crystal & space group & system & method & remark & result & observed \\
\hline
GeSb2Te4 & I-4m2 & at 0.5 GPa & MACE-MPA-0 (machine-learned potential) & - & volume 31.7 Å³/atom & - \\
Se1 Te2 Zn3 & P3m1 & - & PBE+D3(BJ) & - & volume 26.3 Å³/atom & - \\
Nb-Mo-Pt-Al compound Nb$_3$Mo$_3$PtAl & Pmm2 & uniaxially strained by -3% along [100] & PET-MAD-S 1.6 (machine-learned potential) & - & volume 16.0 Å³/atom & - \\
Zn5Pb & R32 & - & DFT (PBE) & - & volume 19.7 Å³/atom & - \\
hafnium disulphide & - & two-dimensional (2D) nanosheet & DFT (PBE) & - & electron affinity 5.09 eV & - \\
B1 C1 Ga2 W2 & Amm2 & - & DFT (PBEsol) & - & density of states within about 0.2 eV of the Fermi level 0.449 states/eV per atom & - \\
C1 Pb1 Sn1 Ti1 & P3m1 & - & MACE-MPA-0 (machine-learned potential) & - & volume 21.4 Å³/atom & - \\
cubic calcium difluoride & - & -2% biaxial strain parallel to (001) & DFT (PBEsol) & without LO-TO splitting & highest zone-center phonon frequency 346 cm-1 & unstrained CaF2 (fluorite, Fm-3m): highest zone-centre phonon 320 cm⁻¹ (Raman spectroscopy) \\
germanium(II) sulfide & Fm-3m & fixed GeSe cell & DFT-LDA & - & calculated band gap 0.00 eV & unstrained GeS (phase not stated): band gap 1.65 eV (direct) \\
Ti$_5$Ge$_3$ (titanium germanide) & P6$_3$/mcm & - & MACE-MPA-0 (machine-learned potential) & - & volume 16.2 Å³/atom & volume 16.06 Å³/atom (diffraction) \\
GaCuS$_2$ (gallium copper sulfide) & P3m1 & - & WC & without LO-TO splitting & highest zone-center phonon frequency 391 cm-1 & GaCuS2 (chalcopyrite, I-42d): highest zone-centre phonon 372 cm⁻¹ (Raman spectroscopy) \\
chalcopyrite copper aluminum telluride & - & uniaxially strained by +1.2% along [110] & DFT (PBEsol) & - & lowest optical phonon at the zone centre (negative if imaginary) 53.72 cm⁻¹ & - \\